* ordered In<sub>0.5</sub>Ga<sub>0.5</sub>Se (P-6m2, no. 187): HISS computed widest gap near the Fermi level 1.588 eV, computed gap between filled and empty levels 1.588 eV
* TaMn2Ga (Fm-3m): DFT (PBEsol) lattice constant a 5.915 Å
* CuNiIrS<sub>4</sub> (Imma, no. 74): hybrid DFT (HSE06) (remark: doubtful: the average over energy may be far from the value at the Fermi level itself, and can even change the other way) density of states within about 0.4 eV of the Fermi level 0.213 states/eV per atom
* CdZn<sub>4</sub>SSe<sub>4</sub> (I-4m2, no. 119), (100) facet, 6.0 Å thick: DFT (r2SCAN) surface energy 0.45 J/m²
* V<sub>2</sub>Ni<sub>8</sub>AlGa (P-1, no. 2): DFT (r2SCAN) mean distance from Ga to its 12 nearest neighbours 2.516 Å
* indium sulfide (Cm, no. 8), nanosheet, 2-layer slab: TPSS hole mass (harmonic mean over directions) 0.794 m_e
* NbFeGe (Pnma, no. 62), (010) facet, 7.6 Å thick: r2SCAN+rVV10 density of states within about 0.2 eV of the Fermi level 0.581 states/eV per atom, spin polarisation near the Fermi level -3.10 %, largest spin moment on one atom 2.990 μB
* Ni<sub>3</sub>Au<sub>2</sub>In<sub>2</sub> (R-3m, no. 166), (0001) facet, 6.7 Å thick: PBEsol+DMFT computed band gap 0.00 eV
* Rh<sub>3</sub>Pt (Pm-3m, no. 221), neutral rhodium vacancy (VRh), Pt-rich case, periodic cell with 32 atoms: DFT (r2SCAN) formation energy 1.38 eV
* Mg<sub>4</sub>In<sub>3</sub> (P6<sub>3</sub>/m, no. 176), (0001) facet, 5.3 Å thick: HISS computed band gap 0.00 eV
* Ag3Al (P-6m2), (11-20) surface, 5.8 Å film: DFT (PBEsol) surface energy 1.18 J/m²
* SrNiCu<sub>2</sub>Ga<sub>4</sub> (R-3m, no. 166), (10-10) facet, 4.7 Å thick: DFT (r2SCAN) surface energy 0.96 J/m²
* In<sub>2</sub>SnO<sub>5</sub> (Cmcm, no. 63), (001) facet, 5.2 Å thick: SG4 ionization energy 5.31 eV
* lithium gallate (I-42d, no. 122), (110) facet, 4.7 Å thick: hybrid DFT (HSE06) computed smallest direct gap 4.221 eV; vs experiment: bulk LiGaO2 (Pna21): band gap = 5.6 eV (powder, optical band gap)
* YAu (Cmcm, no. 63), (100) facet, 7.4 Å thick: r2SCAN+SOC density of states within about 0.2 eV of the Fermi level 0.850 states/eV per atom
* SrLaRu<sub>2</sub>Ge<sub>2</sub> (P4mm, no. 99): AM05 density of states within about 0.4 eV of the Fermi level 0.656 states/eV per atom